Computed values

Task: estimate the r2SCAN+rVV10 result for orthorhombic Na2ZnTe2 (space group Ibam).
Answer: lowest optical vibration 59 cm⁻¹, highest vibration at Γ, with the longitudinal shift 202 cm⁻¹ and frequency of Na in step with its own copies 129 cm⁻¹

Q: What does Boltzmann equation in PET-MAD, on a structure that the potential relaxed and DFT didn't give for tetragonal KAlSe2 (space group I4/mcm) (temperature: 300)?
A: The share of the lattice thermal conductivity that is tunnelling between modes at 300 K by the Boltzmann equation in a learned potential is 6 %, the share of the heat-carrying phonons' scattering that is by four-phonon collisions at 300 K by the Boltzmann equation in a learned potential is 21 % and the free path beyond which half of the heat is carried at 300 K by the Boltzmann equation in a learned potential is 8.7 nm.

Q: What does DD-r2SCANH with spin-orbit coupling give for cubic LiZnSb (space group F-43m)?
A: The excess of the least direct gap over the band gap by DD-r2SCANH is 0.49 eV.

Q: What does r2SCAN give for rhombohedral AcScSe2 (space group R3m)?
A: The volume is 26.0 Å³/atom.

Q: What does r2SCAN give for trigonal BaPaNi2P2 (space group P-3m1) (wavelength: 633, thickness: 10)?
A: The chroma C* is 8, the share of sunlight that a flat surface absorbs is 55 %, the transmittance of daylight through a film 10 nm thick is 29 %, the width of the hyperbolic range of photon energy is 0.00 eV and the contrast of the reflectance between polarisations at 633 nm is 12 points.

Task: estimate the r2SCAN result for rhombohedral HfTiC2 (space group R-3m).
Answer: volume 11.3 Å³/atom

Task: estimate the r2SCAN result for orthorhombic Cs2LiVO4 (space group Cmc2_1).
Answer: highest vibration at Γ, without the longitudinal shift 873 cm⁻¹, frequency of the strongest Raman line 847 cm⁻¹, scattering efficiency of the strongest Raman line above 50 cm⁻¹ 83.6 10⁻⁹ per cm and steradian, scattering efficiency of all the Raman lines above 50 cm⁻¹, longitudinal ones aside 307.9 10⁻⁹ per cm and steradian and share of the strongest Raman line in the area of all above 50 cm⁻¹, longitudinal ones aside 27 %

Q: What does PBE give for tetragonal NaCdPb (space group P4/nmm)?
A: The energy of formation is -0.11 eV/atom.

Task: estimate the DD-r2SCANH with spin-orbit coupling result for monoclinic KMoO3F (space group P2_1/m).
Answer: excess of the least direct gap over the band gap by DD-r2SCANH 0.05 eV

Task: estimate the a learned potential, on a structure that the potential relaxed and DFT didn't result for tetragonal BaCaRh2H5 (space group P4/mmm).
Answer: volume by a learned potential, on a structure that it relaxed and DFT didn't 11.68 Å³ per atom, formation energy by a learned potential, on a structure that it relaxed and DFT didn't -0.479 eV per atom and energy above rivals by a learned potential, on a structure that it relaxed and DFT didn't 67 meV per atom

Q: What does r2SCAN give for trigonal K7Sr2P (space group P-3m1)?
A: The ratio of the second-greatest to the greatest of the three principal plasma energies is 1.

Q: What does HSE06 give for InS (space group I4/mcm)?
A: The volume is 25.9 Å³/atom.
In experiments on InS (Pnnm), the volume is 23.29 Å³/atom (diffraction).